Calculated properties

[LDA] AlB2-type zirconium diboride, under 5 GPa: volume = 9.7 Å³/atom; vs measured: ZrB2 (P6/mmm) at ambient pressure: volume = 10.18 Å³/atom (diffraction)